Computed values

Formula	Symmetry	Case	Theory	Remark	Result	lab value
KNa2Mg2H7	#139	-	r²SCAN+rVV10	-	total magnetic moment per atom 0.00 μ_B/atom	-
Sr3BiO6	#148	-	DFT (r2SCAN)	-	crystal density 5.40 g cm⁻³; E_compound − E_competing phases 91 meV per atom; cohesive energy per atom 4.65 eV atom⁻¹; N(EF) 0.70 per eV per atom	-
CuIn3P2Te2(001) slab	#115	-	r²SCAN+rVV10	-	ionisation energy 5.66 eV	-
yttrium orthoferrite (YFeO3)	#167	-	DFT (r2SCAN)	-	formation energy -2.74 eV atom⁻¹	-
orthorhombic perovskite praseodymium indate	-	-	r²SCAN+rVV10	-	crystal density 7.34 g cm⁻³; E_compound − E_competing phases -40 meV per atom	-
Zn2Si2As3P	#5	-	DFT (r2SCAN)	-	average volume per atom 20.8 Å³ per atom	-
Ca5Ni3	#140	-	DFT (r2SCAN)	-	K0 38 GPa	-
Nb3Fe3Be2B	P-62m	-	DFT (r2SCAN)	-	crystal density 7.45 g cm⁻³; E_compound − E_competing phases 73 meV per atom; cohesive energy per atom 5.46 eV atom⁻¹; N(EF) 0.44 per eV per atom	-
Sr3Y2O6	#139	-	DFT (r2SCAN)	-	total magnetic moment per atom 0.00 μ_B/atom	-
BaSrNI	#166	-	the RPA on formation and cohesion (on r²SCAN's orbitals)	-	RPA energy of formation ΔEf -1.26 eV atom⁻¹; atomisation energy per atom within the random phase approximation (RPA) 3.58 eV atom⁻¹	-
Hf5NbC6	#12	-	DFT (r2SCAN)	-	K0 258 GPa	-
K2Fe4O7	#162	-	r²SCAN+U	-	K0 126 GPa	-
thorium monophosphide (ThP)	#225	-	DFT (PBEsol)	-	crystal density 8.95 g cm⁻³; E_compound − E_competing phases -269 meV per atom; N(EF) 0.62 per eV per atom	density 8.81 g/cm³ (cubic)
NaIrF6	#148	-	hybrid DFT (HSE06)	-	theoretical bandgap 1.99 eV	-
CaBe2N2	#140	-	hybrid DFT (HSE06)	-	theoretical minimum vertical gap between the valence and conduction bands 3.79 eV	-
Ta3AlC	Cmcm	-	DFT (r2SCAN)	-	modulus of rigidity 110 GPa; Young's modulus E 284 GPa	-
Pr2SnSi2Se8	Cc	-	DFT (r2SCAN)	4f moments left out	total magnetic moment per atom 0.00 μ_B/atom	-
Sr3Ni3Ga4	#12	-	DFT (r2SCAN)	-	total magnetic moment per atom 0.00 μ_B/atom	-
ordered VW0.5Mo0.5	#216	-	DFT (r2SCAN)	-	formation energy -0.09 eV atom⁻¹	-
A15 V3Ge	-	no spin	DFT (r2SCAN)	-	crystal density 7.05 g cm⁻³; cohesive energy per atom 4.86 eV atom⁻¹; N(EF) 1.593 per eV per atom	-
Ti2PdCu2	#129	-	DFT (r2SCAN)	-	average volume per atom 14.2 Å³ per atom	-
Ti3IrN(130) slab	#63	-	DFT (PBEsol)	-	surface formation energy 2.22 J m-2	-
MgCoAs2O7	#14	-	r²SCAN+U	-	total magnetic moment per atom 0.00 μ_B/atom	-
MAX-phase Mo2GaC	-	-	PBEsol+DMFT at 600 K with a fixed double counting	-	share of the density of states projected onto magnetic ions at the poorer gap edge in dynamical mean-field theory (0 if there is no gap or a wide band sets it) 0.00 %	-
C2/c ferrous metasilicate clinopyroxene	-	-	PBEsol+DMFT at 600 K, paramagnetic	-	highest DMFT-calculated instantaneous local moment along the quantization axis 3.89 Bohr magnetons; largest long-time local moment (z component, paramagnetic DMFT) 3.87 Bohr magnetons; DMFT band gap in the paramagnetic phase 3.29 eV	-
Sc5Si3	#193	-	the RPA on formation and cohesion (on r²SCAN's orbitals)	-	RPA energy of formation ΔEf -0.77 eV atom⁻¹; atomisation energy per atom within the random phase approximation (RPA) 4.91 eV atom⁻¹	formation enthalpy -719.1 kJ/mol (solute-solvent drop calorimetry at 1473 K)
boron diselenide (BSe2)	#14	-	diffusion Monte Carlo on cohesion (with LDA's fixed nodes, against r²SCAN+rVV10)	-	diffusion Monte Carlo correction to the cohesive energy -0.12 eV atom⁻¹	-
MnNi4(231) slab	#87	-	DFT (r2SCAN)	-	surface formation energy 2.22 J m-2	-
Ag2BeSnSe4	#82	-	DFT (r2SCAN)	-	K0 56 GPa	-
FeTiSbO6	P42nm	-	r²SCAN+U	-	total magnetic moment per atom 0.00 μ_B/atom	-
ordered SiTe0.5S0.5	#11	-	r²SCAN+rVV10	-	formation energy -0.15 eV atom⁻¹	-
CuC2H3PO3·H2O	#14	-	r²SCAN+U+rVV10	the magnetic order is undecided	largest atomic magnetic moment 0.71 Bohr magnetons; net magnetization 0.00 T; ferromagnetic stabilization energy relative to the lowest competing magnetic order 0.0 meV per magnetic atom	-